First-principles data

crystal  symmetry  case  functional  remark  volume per atom [Å³/atom]  observed
trigonal AlSiCN  P3m1, #156  ε_biax = +1.5% in the (112̄0) plane  PET-OMAD-S+D3(BJ) (machine-learned potential)  -  10.5  -
trigonal CdAgLaSb₂  P3m1, #156  -  r2SCAN meta-GGA  -  28.8  -
monoclinic ordered Al₀.₅Ga₀.₅PO₄  C2, #5  -  PET-OMat-S (machine-learned potential)  -  15.4  -
hexagonal AcCsSe₂  P6₃/mmc, #194  ε_biax = +1.6% in the (112̄0) plane  r2SCAN meta-GGA  -  39.8  -
orthorhombic B₂NP  Pmn2₁, #31  -  DFT (PBEsol)  -  8.6  -
rock salt SrTe  -  -  PET-OMat-S+D3(BJ) (machine-learned potential)  -  36.3  -
hexagonal PbTe  P6₃/mmc, #194  -  LC-ωPBE+SOC  -  34.0  PbTe (Fm-3m): volume 29.18 Å³/atom (diffraction)
tetragonal CuMoV₂  P4/mmm, #123  -  HSE06 hybrid DFT  -  13.4  -
trigonal Ti₅NbC₆  P3̄m1, #164  +1.5% [0001] uniaxial strain  DFT (PBEsol)  -  10.2  -
orthorhombic V₂Hf₂CN₃  Cmmm, #65  -  r2SCAN+rVV10  -  10.5  -
Ba2CrSbO6  Fm-3m  -  PBEsol+U  -  13.0  -
rhombohedral SnMnNa₂I₆  R3, #146  -  DFT-LDA  -  34.6  -
rhombohedral Cu₂NiSr  R3m, #160  -  vdW-DF-cx  -  18.7  -
CSi5  P3m1  -  r2SCAN meta-GGA  -  16.8  -
monoclinic Ga₂ZnTi  C2/m, #12  -  HSE06 hybrid DFT  -  15.0  -
cubic AgNi₇  Fm3̄m, #225  -  optB88-vdW  -  11.7  -
trigonal InNaSe₂  P3̄m1, #164  ε_biax = -3% in the (0001) plane  r2SCAN meta-GGA  -  23.1  unstrained InNaSe2 (R-3m): volume 23.79 Å³/atom (diffraction)
TaV3CN  Cm  -  r2SCAN meta-GGA  -  11.4  -
monoclinic Mo₂CrK₃O₆  C2/m, #12  -  DFT (PBEsol)  not the ground state  11.9  -
coloradoite (HgTe)  -  ε_biax = -3% in the (001) plane  Stillinger-Weber (force field)  -  32.9  unstrained HgTe (F-43m): volume 34.01 Å³/atom (diffraction)
trigonal ScInRb₂S₄  P3̄m1, #164  -  r2SCAN meta-GGA  -  24.8  -
Ti2NbRh3  P4/mmm  -  HSE06 hybrid DFT  -  14.9  -
cubic Cu₄TaMg  F4̄3m, #216  -  DFT (PBEsol)  -  13.4  -
tetragonal ordered BaSe₀.₇₅Te₀.₂₅  I4/mmm, #139  -  r2SCAN meta-GGA  -  38.6  -